Calculated properties

[PET-OMAD-S (machine-learned potential)] ZrNi2Si2 [I4/mmm], at 7.5 GPa (remark: without LO-TO splitting): highest optical phonon frequency at Γ = 538 1/cm
[LDA (VWN)] Ti2NbGe6 [C222]: density of states N(E) averaged over approximately EF ± 0.2 eV = 0.362 states/eV per atom
[DFT-PBEsol] tetragonal strontium nickel silicide SrNi2Si2 [I4/mmm], -3.6% biaxial strain in (001), no Poisson relaxation: density of states N(E) averaged over approximately EF ± 0.2 eV = 0.616 states/eV per atom, E(ε) − E(0) = 35.22 meV atom⁻¹, avg. in-plane stress (+ = tension) = -10.35 GPa
[MACE-MPA-0 (machine-learned potential)] tetragonal intermetallic NiAgPb4 [P4/mmm]: formation energy from the elements = 0.09 eV/atom
[PBEsol+DMFT] MgMoSe4 [C2/c]: largest lasting magnetic moment of any d shell in the paramagnetic regime = 0.060 Bohr magnetons, maximum equal-time d-shell moment = 1.777 Bohr magnetons, quasiparticle mass enhancement = 1.070
[MACE-MPA-0+D3(BJ) (machine-learned potential)] orthorhombic TiAgNaRb2S4 [C222]: formation energy from the elements = -1.20 eV/atom
[MACE-MPA-0 (machine-learned potential)] ScGaAl2N4 [P3m1]: elastic modulus C44 = 43.45 GPa, νH = 0.319, polycrystalline longitudinal elastic wave velocity vl = 8.043 km s⁻¹, polycrystalline transverse sound velocity = 4.151 km s⁻¹, elastic Debye temperature θD = 606.8 K
[DFT-HSE06] tetragonal intermetallic MgAg2Cu [I4/mmm], +2.4% biaxial strain in (110), no Poisson relaxation: lowest zone-center optical phonon frequency (negative if imaginary) = 75.77 1/cm
[DFT-r2SCAN] cubic calcium fluorotitanate [Fm-3m], uniaxially strained by +2% along [110], zero transverse strain: lowest zone-center optical phonon frequency (negative if imaginary) = 31.50 1/cm, mean high-frequency relative permittivity = 2.036, long-wavelength index of refraction (isotropic average) = 1.427
[MS0] monoclinic strontium niobium selenide SrNb2Se6 [C2/m] (remark: doubtful: it includes the strain energy of another functional's geometry): formation energy from the elements = -0.89 eV/atom
[rVV10+U] tetragonal intermetallic CaNiZnAl2 [I4mm], with the lattice vectors of SrNiZnAl2: calculated electronic band gap = 0.00 eV
[DFT-r2SCAN] Cs3TaSe2Po2 [Fmm2] (remark: without LO-TO splitting): highest optical phonon frequency at Γ = 283 1/cm
[r2SCAN+SOC] tetragonal intermetallic ScTaAg8 [P4/m]: mean atomic volume = 17.4 Å³/atom
[DFT-r2SCAN] rhombohedral ordered Mg0.8Cd0.2Se [R3m]: lowest zone-center optical phonon frequency (negative if imaginary) = 30.11 1/cm, mean κ_lat (T = 300 K) = 9.075 W/(m K), phonon thermal conductivity perpendicular to the c-axis at 300 K = 11.38 W/(m K), isotropic average of the lattice thermal conductivity tensor at 300 K in the absence of isotopic disorder = 9.642 W/(m K)
[DFT-r2SCAN] orthorhombic intermetallic TiNiAl2 [Cmcm]: elastic Debye temperature θD = 552.5 K
[DFT (LDA)] monoclinic C2F6S [P2_1/m], 2 GPa: mean atomic volume = 11.3 Å³/atom
[DFT (LDA)] rhombohedral Al2In3P2As3 [R3m]: lowest zone-center optical phonon frequency (negative if imaginary) = 35.56 1/cm
[DFT (LDA)] rhombohedral ordered AlP0.6Sb0.4 [R3m]: formation energy from the elements = -0.38 eV/atom
[DFT-r2SCAN] orthorhombic germanium carbide [Ama2]: formation energy from the elements = 0.87 eV/atom
[SevenNet-0+D3(BJ) (machine-learned potential)] orthorhombic Sb2Se3 [Pnma]: mean atomic volume = 26.1 Å³/atom; vs expt.: volume 27.09 Å³/atom (diffraction)
[DFT (LDA)] tetragonal intermetallic TiRhAl2 [P4/mmm]: mean atomic volume = 14.2 Å³/atom
[DFT-HSE06] orthorhombic silver iron tin sulfide Ag2FeSnS4 [Fmm2]: calculated electronic band gap = 1.75 eV
[DFT-PBEsol] tetragonal intermetallic SrRhGa [P4/nmm]: mean atomic volume = 23.2 Å³/atom
[HSE12s+SOC] Sc3RuGa3Ge2 [P-62m]: calculated electronic band gap = 0.00 eV